{"formula": "α-Ga2O3", "case": "(0001) surface plane, 11.2 Å thick film", "lab value": "bulk Ga2O3 (α, corundum, R-3c): band gap 5.1 eV", "xc": "DFT (PBE)", "calculated energy band gap [eV]": 2.81}
{"formula": "SnS2", "sg": "I-42d", "case": "(110) surface plane, 10.2 Å thick film", "lab value": "bulk SnS2 (hexagonal, P-3m1): band gap 2.3 eV", "xc": "HSE06@PBE", "calculated energy band gap [eV]": 2.60}
{"formula": "ordered Cd0.2Mg0.6Zn0.2Te", "sg": "Pm", "xc": "DFT (PBEsol)", "calculated energy band gap [eV]": 1.41}
{"formula": "ordered Si1.5Ge0.5C", "sg": "C2221", "case": "(110) surface plane, 9.1 Å thick film", "xc": "DFT (PBEsol)", "calculated energy band gap [eV]": 0.39}
{"formula": "BaHfZn2", "sg": "P4/mmm", "case": "(110) surface plane, 7.5 Å thick film", "xc": "DFT (PBE)", "calculated energy band gap [eV]": 0.00}
{"formula": "InGaS3", "sg": "Cm", "case": "(010) surface plane, 7.6 Å thick film", "lab value": "bulk InGaS3 (P61): band gap 2.73 eV (imaging spectroscopic ellipsometry)", "xc": "DFT (PBE)", "calculated energy band gap [eV]": 1.67}
{"formula": "zinc-blende InSb", "sg": "F-43m", "case": "(110) surface, 14.1 Å film", "lab value": "bulk InSb (ZnS type, F-43m): band gap 0.17 eV (298 K)", "xc": "DFT (PBE)", "calculated energy band gap [eV]": 0.41}
{"formula": "BiSbTe3", "sg": "C2/m", "case": "freestanding sheet, layer number N = 1", "xc": "HSE06@PBE", "calculated energy band gap [eV]": 1.26}
{"formula": "SiO2", "sg": "Cc", "lab value": "SiO2 (α-quartz, P3121): band gap 8.9 eV", "xc": "PBE0@PBE", "calculated energy band gap [eV]": 8.15}
{"formula": "monoclinic HfO2", "sg": "P21/c", "lab value": "band gap 6.0 eV (monoclinic, approximate)", "xc": "hybrid DFT (HSE06)", "calculated energy band gap [eV]": 5.65}
{"formula": "GaAlNAs", "sg": "P3m1", "case": "(11-20) surface plane, 7.2 Å thick film", "xc": "DFT (PBEsol)", "calculated energy band gap [eV]": 0.47}
{"formula": "YNbO4", "sg": "P21", "lab value": "YNbO4 (monoclinic fergusonite, C2/c): band gap 4.55 eV (powder, UV-vis diffuse reflectance)", "xc": "DFT (PBEsol)", "calculated energy band gap [eV]": 2.85}
{"formula": "diaspore (HAlO2)", "sg": "Pnma", "case": "(010) surface plane, 5.7 Å thick film", "xc": "DFT (PBEsol)", "calculated energy band gap [eV]": 4.41}
{"formula": "CdHg3Br8", "sg": "Pmm2", "xc": "PBE+D3(BJ)", "calculated energy band gap [eV]": 1.47}
{"formula": "GaN", "case": "(10-10) surface plane, 5.6 Å thick film", "lab value": "bulk GaN (hexagonal, P63mc): band gap 3.4 eV", "xc": "HSE06@PBE", "calculated energy band gap [eV]": 2.94}
{"formula": "wurtzite InP", "sg": "P63mc", "case": "(10-10) surface, 14.4 Å film", "lab value": "InP (P63mc): band gap 1.42 eV (nanostructure, 300 K, photoluminescence)", "xc": "DFT (PBE)", "calculated energy band gap [eV]": 0.83}
{"formula": "KAlMo2O8", "sg": "P-3m1", "case": "(10-10) surface plane, 9.7 Å thick film", "xc": "HSE06@PBE", "calculated energy band gap [eV]": 2.13}
{"formula": "Na2PtH6", "sg": "Fm-3m", "case": "(111) surface plane, 12.5 Å thick film", "xc": "PBE0@PBE", "calculated energy band gap [eV]": 5.48}
{"formula": "Co2GeSi", "sg": "P21", "case": "(100) surface, 4.5 Å film", "xc": "DFT (PBEsol)", "calculated energy band gap [eV]": 0.00}
{"formula": "AuNiSb2", "sg": "P-3m1", "case": "(11-20) surface plane, 4.2 Å thick film", "xc": "DFT (PBE)", "calculated energy band gap [eV]": 0.00}
{"formula": "YScAlN3", "sg": "C2/c", "xc": "revPBE", "calculated energy band gap [eV]": 0.64}
{"formula": "ordered In0.5Ga0.5Se", "sg": "P-3m1", "xc": "PBEsol+D3(BJ)", "calculated energy band gap [eV]": 0.31}
{"formula": "PdTe2", "sg": "P-3m1", "case": "(10-10) surface, 17.7 Å film", "lab value": "bulk PdTe2 (P-3m1): band gap 0 eV (a metal, no gap)", "xc": "DFT (PBE)", "calculated energy band gap [eV]": 0.00}
{"formula": "GeBi2Te4", "sg": "I-4m2", "lab value": "GeBi2Te4 (trigonal, R-3m): band gap 0.19 eV", "xc": "DFT (r2SCAN)", "calculated energy band gap [eV]": 0.00}